Simulation summary

cubic double perovskite TaScSr2O6 | DFT-HSE06 | calculated band gap Eg: 4.74 eV
ordered Mg0.75Zn0.25Se0.75S0.25 (Amm2) | WC | calculated band gap Eg: 1.27 eV
ordered Si0.75Ge2.25N4 (P1) | DFT-PBE | calculated band gap Eg: 3.17 eV
SnMgN2(11-20) surface (R3m), 6.8-Å-thick slab | PBE+rVV10L | calculated band gap Eg: 0.42 eV [lab value: bulk SnMgN2 (alloy, Fm-3m): band gap = 2.3 eV]
SnRb2F6 (P-3m1) | DFT-HSE06 | calculated band gap Eg: 7.56 eV
hexagonal perovskite VBaS3 | DFT-PBE | calculated band gap Eg: 0.00 eV
rock-salt KCl (Fm-3m), (001) surface, 15.6 Å film | PBE0@PBE | calculated band gap Eg: 7.05 eV [lab value: bulk KCl (rock salt, Fm-3m): band gap = 8.7 eV (mostly low-temperature values)]
rhombohedral GeTe | HSE06@PBE | calculated band gap Eg: 0.61 eV [lab value: optical gap = 0.8 eV (crystalline, approximate absorption edge, probably Burstein-shifted above the true gap)]
ferroelectric LiNbO3 (R3c), (11-20) surface, 7.7 Å film | HSE06@PBE | calculated band gap Eg: 4.76 eV [lab value: bulk LiNbO3 (R3c): band gap = 3.9 eV]
wurtzite GaAs(11-20) surface (P63mc), 10.0-Å-thick slab | HSE06@PBE | calculated band gap Eg: 1.80 eV [lab value: bulk GaAs (phase not stated): band gap = 1.43 eV (E0 gap)]
In4Li5, (0001) thin film, ≈9-Å-thick layer, film plane {111} in the underlying cubic frame, outermost Li exchanged for Na | WC+SOC | calculated band gap Eg: 0.00 eV
Ga3TiO6 (R3) | DFT-PBE | calculated band gap Eg: 0.00 eV